Computed values

We ran r2SCAN+U+rVV10 on alpha-Ni₂SiO₄ and found that its atomic volume is 10 Å³/atom. In experiments on it, the volume is 10.11 Å³/atom (diffraction).